Calculated properties

Task: estimate the DFT (r2SCAN) result for orthorhombic AlB7N8 (Imm2) (at 2 GPa).
Answer: calculated VBM–CBM gap 3.4 eV

Q: What does GW (G0W0@PBE) give for BaAlGeH (P3m1)?
A: The calculated VBM–CBM gap is 1.0 eV.

In the lab, W0.5Mo0.5Se2 (monolayer, P63/mmc) shows an optical gap of 1.65 eV (monolayer, 12 K, photoluminescence).
Task: estimate the GW (G0W0@LDA) result for hexagonal ordered W0.5Mo0.5Se2 (P-6m2).
Answer: calculated VBM–CBM gap 1.3 eV

Task: estimate the HSE06@PBE result for hexagonal RbCdI3 (P6_3mc).
Answer: calculated VBM–CBM gap 2.8 eV

Q: What does TPSS give for rhombohedral ordered Ti0.5Zr0.5Se2 (R-3m) (at 10 GPa)?
A: The calculated VBM–CBM gap is 0.0 eV.

Q: What does SCAN give for orthorhombic Ti3N2O3 (Cmc2_1) (+2.4% biaxial strain in the (001) plane, other dimensions held)?
A: The calculated VBM–CBM gap is 2.1 eV.

In experiments on unstrained Lu2Si2O7 (C2/m), the optical gap is 7.15 eV (10 K, exciton peak in synchrotron VUV luminescence excitation).
Q: What does PBE0@PBE give for thortveitite-type lutetium pyrosilicate (+2.4% uniaxial strain along [100], other dimensions held)?
A: The calculated VBM–CBM gap is 7.2 eV.

Task: estimate the rVV10 result for trigonal SnMoS3Se (P3m1) (at 6 GPa).
Answer: calculated VBM–CBM gap 0.0 eV

Task: estimate the DFT-LDA result for tetragonal MgSnO2 (P4mm).
Answer: calculated VBM–CBM gap 1.4 eV

Q: What does DFT (PBE) give for trigonal ZnCdNF (P3m1) (at 5 GPa)?
A: The calculated VBM–CBM gap is 0.0 eV.

Task: estimate the DFT (PBEsol) result for orthorhombic BaSiO3 (barium metasilicate) (Amm2) (-1% biaxial strain in the (001) plane).
Answer: calculated VBM–CBM gap 3.2 eV

In the lab, Ba0.5Sr0.5TiO3 (alloy, Pm-3m) shows an optical gap of 3.96 eV (film).
Q: What does DFT (PBEsol) give for cubic BaSrTi2O6 (BST50) (Fm-3m) (+1.6% uniaxial strain along [001])?
A: The calculated VBM–CBM gap is 1.7 eV.